Calculated properties

YSc15SnSi15O56 (R-3c) / r²SCAN / net moment: 0.0 μB per atom
Hf8N (Pnnm), (011)-oriented surface / r²SCAN / surface energy: 2.1 J/m²
Y3Bi5O12 (I2_13) / r2SCAN+U / energy of formation: -2.3 eV per atom
Sr4HfIr2TaO12 (R-3), neutral O vacancy, O-rich / r²SCAN / defect formation energy: 4.2 eV
Hf2TiO6 (P21/c) / r2SCAN+U / density: 8.07 g/cm³ / energy above competing phases: 27 meV/atom
AlSiP (R3m) / r²SCAN / density: 2.33 g/cm³ / energy above competing phases: 61 meV/atom / cohesive energy: 4.33 eV/atom
HoAgO2 (P6_3/mmc) / r²SCAN / density: 7.82 g/cm³
Rb2Na (P63/mmc), (11-21) surface / r2SCAN+rVV10 (remark: perhaps lowered by a distortion) / surface energy: 0.1 J/m²
TaIrGe (P-62m) / r²SCAN / computed band gap: 0.0 eV [measured: TaIrGe (cubic half-Heusler (LiAlSi-type), F-43m): band gap 1.64 eV (ceramic, 300 K, UV-vis diffuse reflectance)]
Lu2HfN3 (P-3m1) / r²SCAN / density: 12.56 g/cm³ / energy above competing phases: 5 meV/atom / cohesive energy: 6.95 eV/atom / states at Fermi level: 0.16 per eV per atom
β-Ag2Te (P21/c) / r2SCAN+rVV10 / energy of formation: 0.0 eV per atom [measured: formation enthalpy -37.22 kJ/mol, or -0.1286 eV/atom (tabulated standard enthalpy of formation)]
MnTi2O6 (Pbcn), (310)-oriented surface, on: anion / r2SCAN+U / adsorption energy of H on an anion: -1.81 eV
La47Ni15CuC (Cm) / r²SCAN (remark: the magnetic order is undecided) / largest atomic moment: 0.07 μB / magnetisation: 0.01 T / size of the spin polarisation at Fermi level: 4 %
KScO2 (R-3m) / r²SCAN / density: 3.53 g/cm³ / energy above competing phases: -108 meV/atom / cohesive energy: 5.66 eV/atom [measured: density 3.46 g/cm³ (α-NaFeO2 type, powder)]
Ta2ReZn (Fm-3m), (310) surface / GGA-PBEsol / work function: 4.4 eV
BeThSiO5 (P2_1/c) / r²SCAN / density: 6.22 g/cm³ / energy above competing phases: 33 meV/atom / cohesive energy: 7.01 eV/atom
CaBe2P2 (P-3m1) / r2SCAN+rVV10 / volume: 16 Å³ per atom
CaNi3Zn8 (C2) / r²SCAN / shear modulus: 39 GPa / Young's modulus: 103 GPa
BaHfSe3 (Pnma) / the study of doping limits (r2SCAN+rVV10, against HSE06's band edges) / p-type doping limit above the valence-band top: -0.71 eV / n-type doping limit below the conduction-band bottom: -0.91 eV
SnGeClF3 (Aem2) / r2SCAN+rVV10 / density: 4.17 g/cm³ / energy above competing phases: 47 meV/atom / cohesive energy: 3.93 eV/atom
ScTiFe4 (F-43m) / r²SCAN / largest atomic moment: 2.55 μB / magnetisation: 0.95 T / size of the spin polarisation at Fermi level: 24 %
Rb2MoS4 (Pnma) / r2SCAN+rVV10 / density: 3.18 g/cm³ / energy above competing phases: -55 meV/atom / cohesive energy: 3.99 eV/atom
Be2PoTe (Pna2_1) / DD-r2SCANH with spin-orbit coupling / excess of the least direct gap over the band gap by DD-r2SCANH: 0.03 eV
AlIrTe4 (P2/m) / r2SCAN+D4 / volume: 25 Å³ per atom